Simulation summary

An atomically thin sheet of monoclinic InLiBr<sub>2</sub>I<sub>2</sub> in P2/m (number of layers: 1) was studied in PBE+D3(BJ), where its theoretical energy band gap equals 1.71 eV. The (001) surface of rutile-type SiO<sub>2</sub> (6.7-Å-thick slab) was studied in HSE06@PBE, where its theoretical energy band gap equals 4.40 eV. When bulk SiO2 (P42/mnm) is measured, the optical gap is 8.75 eV (single crystal, 290 K, optical absorption threshold). Within r²SCAN, a (11-20) film of PdAu (about 7 Å thick ({110} on the underlying cubic axes)) is found to have a theoretical energy band gap of 0.00 eV. Within HSE, Cd2TeSe in P-4m2 is found to have a theoretical energy band gap of 1.26 eV. orthorhombic Al<sub>6</sub>P<sub>5</sub>Sb in Pmm2 was studied in r²SCAN+rVV10, where its theoretical energy band gap equals 0.70 eV. The (11-20) surface of LaY3O6 in P3m1 (7.4 Å film) was studied in HSE06+D3(BJ), where its theoretical energy band gap equals 3.90 eV. A sheet of InGaS2 in P63mc (2 layers) was studied in HSE06@PBE, where its theoretical energy band gap equals 2.25 eV. rhombohedral ordered InP<sub>0.5</sub>Sb<sub>0.5</sub> in R-3m was studied in GGA-PBE, where its theoretical energy band gap equals 0.00 eV. TaNb3N4 in C2 was studied in HSE06@PBE, where its theoretical energy band gap equals 0.84 eV. The (010) surface of monoclinic Al<sub>2</sub>GeSiO<sub>7</sub> in Cm (11.8-Å-thick slab) was studied in r²SCAN, where its theoretical energy band gap equals 3.66 eV. An atomically thin sheet of BN was studied in HSE06@PBE, where its theoretical energy band gap equals 5.64 eV. triclinic MgH<sub>2</sub>MoO<sub>5</sub> in P-1 was studied in PBE0@PBE, where its theoretical energy band gap equals 6.64 eV.